Co3PdGeSi3 [R3], ε_[0001] = -1.2%, uniaxial by DFT-PBE -> theoretical band gap 0.00 eV
cubic PbTiO3, relaxed from Pmmm by GW (G₀W₀@PBE) -> theoretical smallest direct gap 2.829 eV
ZrMn6Al3As3 [P-6m2], (0001) biaxial strain, ε = +3% by DFT-PBEsol -> density of states within about 0.4 eV of the Fermi level 0.588 states/eV per atom, spin polarisation near the Fermi level -0.51 %, largest spin moment on one atom 2.078 μB, energy relative to the unstrained cell 26.03 meV/atom, mean in-plane stress, positive in tension 9.697 GPa
Cu2SnGeO6 [R3] by DFT (LDA) -> formation energy -1.38 eV per atom
Be2Hf2AlSb [P-6m2], (0001) biaxial strain, ε = +0.8% by PET-OMAD-S (machine-learned potential) -> volume 16.2 Å³ per atom
ZnAl2S4 [Fd-3m] by SevenNet-0+D3(BJ) (machine-learned potential) -> lowest optical phonon at the zone centre (negative if imaginary) 113.8 cm⁻¹
K3Cl2I [P-6m2] by WC -> theoretical smallest direct gap 3.447 eV
ZrNi3 [Pm-3m] by DFT (LDA) -> volume 12.2 Å³ per atom; vs measured: ZrNi3 (P63/mmc): volume 13.27 Å³/atom (diffraction)
TiPtSi2 [Pmmm], ε_[010] = -3.6%, uniaxial by DFT (LDA) -> density of states within about 0.4 eV of the Fermi level 0.544 states/eV per atom
ordered Sn0.5Si0.5O2 [Cmmm], ε_[001] = +0.5%, uniaxial by HSE06@PBE -> theoretical band gap 3.64 eV
AuCu3In4 [P2/m] by PW91 -> formation energy -0.04 eV per atom
hexagonal BN, ε_[11-20] = +0.8%, uniaxial by DFT (LDA) -> volume 8.8 Å³ per atom; vs measured: unstrained BN (P63/mmc): volume 9.04 Å³/atom (diffraction)
SnGeSi2O8 [Imm2], ε_[010] = +1.5%, uniaxial by DFT (r2SCAN) -> lattice constant a 6.154 Å, lattice constant b 6.402 Å, lattice constant c 5.718 Å, density 5.535 g/cm³, mean distance to the nearest neighbour 1.801 Å, shortest distance from Ge to its first shell of neighbours 1.880 Å
Sr2CaHf3O9 [P4/mmm], under an applied pressure of 4.5 GPa by DFT-PBEsol -> electron effective mass 0.46 electron masses
SnGe4Si [P3m1] by DFT-PBEsol -> formation energy 0.06 eV per atom
brucite-type H2FeO2 by hybrid DFT (HSE06) -> magnetic moment 0.80 μB per atom
NbMo3S4Se4 [P3m1], +3% biaxial strain in the (0001) plane by GFN1-xTB (tight binding) (remark: doubtful: it relaxed to a cell whose proportions differ from the given one's by over 8%) -> density of states within about 0.4 eV of the Fermi level 0.307 states/eV per atom, energy relative to the unstrained cell 15.61 meV/atom, mean in-plane stress, positive in tension 4.246 GPa
EuBi2O4Br [P4/mmm], (001) biaxial strain, ε = -2.4% by DFT-PBE -> magnetic moment 0.75 μB per atom
InGaAsSb [Pmm2], (100) biaxial strain, ε = +2.4% by PBE+D3 -> volume 30.1 Å³ per atom
HfSnS2Se2, isolated sheet by MS2 (remark: doubtful: it includes the strain energy of another functional's geometry) -> formation energy -0.94 eV per atom
PbSrHf2O6 [P4mm] by DFT (r2SCAN) -> volume 14.1 Å³ per atom
cubic WO3, (001) biaxial strain, ε = +3% by LAK -> energy relative to the unstrained cell 47.38 meV/atom, mean in-plane stress, positive in tension 17.21 GPa
Si by hybrid DFT (HSE06) -> theoretical smallest direct gap 3.370 eV; vs measured: smallest direct gap 3.5 eV (single crystal, approximate)
InNa3O2 [Pmmm] by revPBE -> formation energy -0.94 eV per atom
half-Heusler TaFeSb [F-43m] by DFT-PBEsol -> hole mass (harmonic mean over directions) 0.927 m_e, shear modulus (Hill average) 95.72 GPa, Young's modulus (Hill average) 246.4 GPa, elastic constant C11 356.9 GPa, elastic constant C12 111.0 GPa
Pb2TiNbO6 [P4/mmm] by DFT-PBEsol -> magnetic moment 0.00 μB per atom
WMoN2 [P-3m1] by PW91 -> density of states within about 0.2 eV of the Fermi level 0.447 states/eV per atom, mean Fermi velocity 7.278 10⁵ m/s
ordered W0.25Mo0.75N [P2/m], ε_[010] = -0.5%, uniaxial by DFT-PBEsol -> volume 9.8 Å³ per atom
CoMg2 [P-3m1] by PET-OMat-S (machine-learned potential) -> elastic constant C44 18.67 GPa, Poisson's ratio (Hill average) 0.383, longitudinal speed of sound in a polycrystal 4.607 km/s, transverse speed of sound in a polycrystal 2.009 km/s, elastic Debye temperature 262.2 K
Al2O3 [Pnnm] by DFT-PBEsol (remark: doubtful) -> hole mass (harmonic mean over directions) 2.319 m_e
Mg5Zn2O7 [R-3m] by rigid-ion Morse (force field) (remark: without LO-TO splitting) -> highest zone-center phonon 718 cm⁻¹
linnaeite (Co3S4), ε_[001] = -0.75%, uniaxial by DFT-PBEsol -> density of states within about 0.4 eV of the Fermi level 0.593 states/eV per atom, energy relative to the unstrained cell 0.308 meV/atom, uniaxial stress, positive in tension -1.033 GPa